Simulation summary

Calculations on β-SrCN₂ with HSE06 yield a computed band gap of 4.3 eV.
With revTPSS, we obtain for CeRhAs (cerium rhodium arsenide) (Pnma) an atomic volume of 19 Å³ per atom. As measured, it has a volume of 19.92 Å³/atom (diffraction).
With BLYP, we obtain for TiS₃ (titanium sulfide) (P2₁/m) (remark: it relaxed far from the starting structure) a unit-cell edge length a of 5.202 Å, a unit cell dimension b of 3.489 Å, a unit-cell edge length c of 14.203 Å and a lattice parameter β of 92.08 degrees. In experiments on TiS3 (P21/m), a = 4.948, b = 3.379, c = 8.748 Å (single crystal, single-crystal X-ray diffraction, on the paper's own axes).
With HSEsol, we obtain for cubic BaSnO3 (Pm-3m) an atomic volume of 14 Å³ per atom. As measured, BaSnO3 (Pm-3m) has a volume of 13.87 Å³/atom (diffraction).
Calculations on B1 CsH with PBE0 yield a stiffness matrix element C33 of 22.6 GPa, a stiffness matrix element C44 of 5.7 GPa and a stiffness matrix element C66 of 5.7 GPa.
Calculations on kyawthuite (BiSbO₄) with r2SCANh yield a computed band gap of 4.3 eV.
With SCAN, we obtain for wurtzite BeO (remark: without LO-TO splitting) a highest-frequency Γ mode without LO–TO splitting of 897 cm⁻¹. Experimentally, it has a highest zone-centre phonon of 1097 cm⁻¹ (bromellite, Raman).
Calculations on Pb₂MnO₄ (lead manganese oxide) (P-42₁c) with PBEsol yield an atomic volume of 15 Å³ per atom. When it is measured, the volume is 14.98 Å³/atom (diffraction).
With MS2, we obtain for fcc Pb a G (polycrystalline average) of 13.0 GPa, a tensile modulus (isotropic) of 36.0 GPa, a polycrystalline Poisson's ratio ν of 0.380, a stiffness matrix element C11 of 58.6 GPa, a stiffness matrix element C12 of 45.5 GPa and a stiffness matrix element C13 of 45.5 GPa. Measurements on it find a shear modulus of 5.4 GPa (approximate), a Young's modulus of 16 GPa (fcc, 298 K), a Poisson's ratio of 0.43 (approximate), a C11 of 48 GPa (single crystal, 298 K) and a C12 of 42.31 GPa (fcc, single crystal, 296 K, adiabatic).
With vdW-DF3-opt2, we obtain for mixed-valence perovskite AuCsI₃ a unit-cell edge length a of 8.196 Å and a unit-cell edge length c of 11.924 Å. In experiments on AuCsI3 (I4/mmm), a = 8.285, c = 12.085 Å (tetragonal distorted perovskite, single crystal, 298 K, single-crystal X-ray diffraction).
Calculations on the Ti-Au compound TiAu₂ (I4/mmm) with r2SCAN+D3 yield an atomic volume of 17 Å³ per atom. Experiment gives it a volume of 16.74 Å³/atom (diffraction).
With r2SCAN, we obtain for Pd (Fm-3m) a longitudinal sound speed of 4.71 km/s, a transverse sound velocity of 2.21 km/s and a Debye temperature TD of 299 K. In experiments on it, the longitudinal speed of sound is 4.68 km/s (polycrystal), the transverse speed of sound is 1900 m/s (fcc) and the Debye temperature is 275 K.
With rVV10, we obtain for Fe2MnSi (Fm-3m) an E_form of -0.3 eV atom⁻¹.
Calculations on CuSO₄ (Pnma) with r2SCAN (remark: in its own antiferromagnetic order) yield a net magnetic moment μ of 0.0 μB/atom.
With HSE06, we obtain for Al₂Ca₃Si₃O₁₂ (Ia-3d) a static εr of 9. In the lab, it shows a static permittivity of 8.53 (grossular, 298 K).
Calculations on NiAs-type SnPt (P6₃/mmc) with RPBE yield an E_form of -0.5 eV atom⁻¹. As measured, SnPt (P63/mmc) has a formation enthalpy of -117 kJ/mol (NiAs type, 298 K).
With HSE06, we obtain for RuO2 (P42/mnm) a μ_spin(Ru) of 1.07 Bohr magnetons.
Calculations on FeV2O4 (Fd-3m) with PBEsol yield an atomic volume of 10 Å³ per atom. Experiment gives it a volume of 10.79 Å³/atom (diffraction).
Calculations on cubic Na₂S with OFR2 yield an atomic volume of 23 Å³ per atom. Experimentally, Na2S (Fm-3m) has a volume of 23.39 Å³/atom (diffraction).
Calculations on zinc-blende GaSb with r2SCAN+D3 yield a maximum phonon frequency at Γ with the non-analytical term correction of 236 cm⁻¹ and a long-wavelength LO phonon frequency ωLO of 236 cm⁻¹. In experiments on GaSb (F-43m), the zone-centre LO phonon is 240 cm⁻¹ (300 K).
Calculations on CsCdAuS₂ (cesium cadmium gold sulfide) (Cmme) with PBE0 yield an E_form of -0.8 eV atom⁻¹.
With MACE-MPA-0 (a learned potential that was trained on PBE), at its own relaxed structure and not DFT's, we obtain for bismuthinite (Bi₂S₃) (Pnma) an atomic volume of 26 Å³ per atom. When it is measured, the volume is 25.36 Å³/atom (diffraction).
With r2SCAN, we obtain for In₂Ag₂GeSe₆ (Cc) a unit-cell edge length a of 12.884 Å, a unit-cell edge length c of 12.801 Å and a lattice parameter β of 109.40 degrees. Measurements on it find a = 12.692, b = 7.492, c = 12.644 Å (on the paper's own axes).
With revPBE, we obtain for 3C-SiC (F-43m) a static εr of 10. In the lab, SiC (F-43m) shows a static permittivity of 9.52 (3C, 300 K, infrared transmission).